Computed values

r2SCAN+rVV10 gives Au2Ag2Ga [P4/mbm] (-1% uniaxial strain along [110]) a density of states within about 0.2 eV of the Fermi energy of 0.301 states/eV per atom. DFT (PBEsol) gives Ru3Ni3Ge2Si2 [Cm] (+0.5% biaxial strain in the (010) plane) a density of states within about 0.2 eV of the Fermi energy of 0.696 states/eV per atom, a strain-induced change in total energy of 0.478 meV/atom and a ⟨σ∥⟩ (tension positive) of 1.097 GPa. rMGGAC predicts that Zr2Ir2SnAl [P-6m2] has a density of states within about 0.2 eV of the Fermi energy of 0.627 states/eV per atom. DFT (PBEsol) predicts that AgPd2Zn [Fm-3m] (started as Fm-3m) has a density of states within about 0.2 eV of the Fermi energy of 0.202 states/eV per atom, an average vF of 8.991 10⁵ m/s, a Hill shear modulus of 28.44 GPa, a Young's modulus (Voigt–Reuss–Hill average) of 80.56 GPa, a c11 of 167.8 GPa and a c12 of 157.1 GPa. DFT-LDA gives Mo2IrAg2Pt3 [Pmm2] a density of states within about 0.2 eV of the Fermi energy of 0.957 states/eV per atom. DFT (PBEsol) gives CrNi3 [Pmmm] a density of states within about 0.2 eV of the Fermi energy of 1.309 states/eV per atom, an average vF of 2.425 10⁵ m/s, a spin polarization near the Fermi level of 7.08 %, a Hill shear modulus of 116.3 GPa, a Young's modulus (Voigt–Reuss–Hill average) of 301.2 GPa and a highest spin moment of any atom of 0.300 Bohr magnetons. BEEF-vdW gives V4NbCN4 [R3m] a density of states within about 0.2 eV of the Fermi energy of 0.687 states/eV per atom. LDA+U gives LaCu2As2 [P-3m1] a density of states within about 0.2 eV of the Fermi energy of 0.558 states/eV per atom. DFT-LDA predicts that ZrNbMn2Ge2 [P4mm] has a density of states within about 0.2 eV of the Fermi energy of 0.647 states/eV per atom, a spin polarization near the Fermi level of -0.31 % and a highest spin moment of any atom of 1.989 Bohr magnetons. optB88-vdW gives δ′-NbN [P63/mmc] (+1.12% shear strain between [0001] and [1-100]) a density of states within about 0.2 eV of the Fermi energy of 0.208 states/eV per atom, an average vF of 4.339 10⁵ m/s, a strain-induced change in total energy of 0.832 meV/atom and a shearing stress of 2.217 GPa. HSE06+D3(BJ) predicts that Ag2IrBr6 [R-3] (on the lattice of Ag2IrCl6) has a density of states within about 0.2 eV of the Fermi energy of 0.604 states/eV per atom. Experiment gives CoPt (P4/mmm) an ordered moment of 1.7 μB (for Co, on a powder). PBEsol+SOC predicts that fct CoPt (-2.25% biaxial strain in the (001) plane, other dimensions held) has a density of states within about 0.2 eV of the Fermi energy of 1.054 states/eV per atom, a highest spin moment of any atom of 1.702 Bohr magnetons and a max. abs. orbital moment on a single atom of 0.081 Bohr magnetons.